We ran evGW0@r2SCAN on BeHgS$_{2}$ [Pmn2$_{1}$, orthorhombic] and found that its calculated electronic band gap is 2.3 eV.

When the (10-10) surface of RhSn [P63/mmc] (10.1 Å film) is calculated with HSE (remark: doubtful: it includes the strain energy of another functional's geometry), the specific surface energy is 1.2 J m⁻².

When a TaVRuAl(110) slab [F$\bar{4}$3m, cubic] (8.7 Å thick layer) is calculated with r²SCAN, the density of states N(E) averaged over approximately E$_{F}$ ± 0.2 eV is 0.624 states/eV per atom, the spin polarization around the Fermi energy is 9.76 % and the maximum site-projected spin moment is 2.338 μB.

When a neutral Al monovacancy (V$_\text{Al}$) (site 4 of 4) in TiAl$_{7}$ [C2/m, monoclinic] (32-atom supercell) is calculated with GGA-PBEsol, the density of states N(E) averaged over approximately E$_{F}$ ± 0.4 eV is 0.526 states/eV per atom.

We ran LDA on Te2As2S [R-3m] (remark: without LO-TO splitting) and found that its highest optical phonon frequency at Γ is 236 cm⁻¹.

We ran OFR2 on In substituting for Al (In$_\text{Al}$) in LaZnAl [P4/nmm, tetragonal] (1 in every 8 substituted) and found that its density of states N(E) averaged over approximately E$_{F}$ ± 0.4 eV is 0.789 states/eV per atom.

When Pd$_{2}$AgGa [P4/mmm, tetragonal] is calculated with GGA-PBEsol, the density of states N(E) averaged over approximately E$_{F}$ ± 0.2 eV is 0.290 states/eV per atom, the mean magnitude of the group velocity on the Fermi surface is 8.478 10⁵ m/s, the Hill shear modulus is 50.78 GPa, the Young's modulus E in the Hill approximation is 137.6 GPa, the C$_{11}$ is 218.7 GPa and the C$_{12}$ is 115.8 GPa.

We ran vdW-DF2 on HfZr3In4N8 [I4mm] (remark: doubtful: it includes the strain energy of another functional's geometry) and found that its ΔE$_{mix}$ vs. P4/nmm HfInN$_{2}$ and P4/nmm ZrInN$_{2}$ is -1.124 meV per atom.

When CdGeO$_{3}$ [R$\bar{3}$c, rhombohedral] is calculated with r²SCAN, the directional harmonic mean hole mass ⟨1/m$_{h}$*⟩⁻¹ is 1.917 mₑ.

When Lu substituting for Y (Lu$_\text{Y}$) in CaY$_{2}$Al$_{9}$ [R$\bar{3}$m, rhombohedral] (1 in every 8 substituted) is calculated with HSE, the substitutional energy is 0.2 eV.

We ran GW (G₀W₀@HSE06) on LaSe$_{2}$ [Immm, orthorhombic] and found that its calculated electronic band gap is 2.3 eV. In experiments on LaSe2 (P21/c), the band gap is 1.06 eV (film, optical transmission).

When Zn substituting for Pt (Zn$_\text{Pt}$) in Ti$_{6}$PtSn [Pm$\bar{3}$, cubic] (1 in every 4 substituted) is calculated with MACE-MPA-0 (machine-learned potential), the substitutional energy is 2.4 eV.

When Bi substituting for S (site 3 of 4) in ZrVS4 [Pc] (1 in 16) is calculated with HSE, the net spin magnetisation per cell is 7.003 μB and the maximum site-projected spin moment is 1.833 μB.

We ran MACE-MPA-0 (machine-learned potential) on CsO$_{4}$Br [I4$_{1}$/amd, tetragonal] and found that its formation energy from the elements is -0.6 eV per atom.

When SrCaSi [F$\bar{4}$3m, cubic] is calculated with r²SCAN, the cell volume per atom is 34 A^3/atom. As measured, SrCaSi (Pnma) has a volume of 30.63 Å³/atom (diffraction).

When Cd substituting for Ca (Cd$_\text{Ca}$) in Ca$_{2}$PdZn$_{4}$Si$_{3}$ [P$\bar{4}$m2, tetragonal] (1 in every 8 substituted) is calculated with HSE, the density of states N(E) averaged over approximately E$_{F}$ ± 0.4 eV is 0.262 states/eV per atom.

We ran r²SCAN on a film, in (0001) orientation, of Pd$_{3}$Ni (thickness ≈ 9 Å, Pt substituted for the outermost Pd) and found that its spin polarization around the Fermi energy is -54.52 % and its maximum site-projected spin moment is 1.166 μB.

When Nb2TiC3 [C2/m] is calculated with GGA-PBEsol, the density of states N(E) averaged over approximately E$_{F}$ ± 0.4 eV is 0.331 states/eV per atom, the Hill shear modulus is 214.3 GPa, the Young's modulus E in the Hill approximation is 520.3 GPa, the ν$_{H}$ is 0.214, the polycrystalline longitudinal elastic wave velocity v$_{l}$ is 9.168 km/s and the transverse sound velocity v$_{t}$ of the polycrystalline aggregate is 5.532 km/s.

We ran GGA-PBEsol on Cd$_{3}$Zn$_{3}$S$_{4}$Te$_{2}$ [P3m1, trigonal] and found that its calculated largest energy gap near the Fermi level is 0.378 eV and its calculated energy gap between occupied and unoccupied states is 0.378 eV.

We ran r²SCAN on Li$_{2}$CdSiTe$_{2}$Se$_{2}$ [C2, monoclinic] and found that its transverse sound velocity v$_{t}$ of the polycrystalline aggregate is 1.839 km/s and its Debye temperature Θ$_{D}$ from the average sound velocity is 204.1 K.

When a neutral Se monovacancy (V$_\text{Se}$) (next to 4 Ni) in AuNi$_{5}$Se$_{8}$ [F$\bar{4}$3m, cubic] (28-site supercell, all Δμ = 0 relative to the elemental phases) is calculated with PET-OMat-S (machine-learned potential), the E$_{f}$ is 1.7 eV.

We ran GGA-PBEsol on Ba4Ag4ZnCoO4Se4 [Cmmm] and found that its density of states N(E) averaged over approximately E$_{F}$ ± 0.4 eV is 0.209 states/eV per atom, its spin polarization around the Fermi energy is -77.41 %, its highest Γ-point phonon frequency of the simulation cell is 440.8 cm⁻¹ and its maximum site-projected spin moment is 2.245 μB.

When a Hf$_{2}$NbVN$_{4}$(010) slab [Cm, monoclinic] (6.2 Å thick layer) is calculated with r2SCAN+rVV10, the density of states N(E) averaged over approximately E$_{F}$ ± 0.2 eV is 0.385 states/eV per atom.

When a neutral Pt vacancy (site 2 of 4) in V2Pt9Ag [P4/mmm] (24-atom cell) is calculated with r²SCAN, the average nearest-neighbor outward relaxation at the defect site is -0.033 Å and the largest host-atom relaxation distance is 0.074 Å.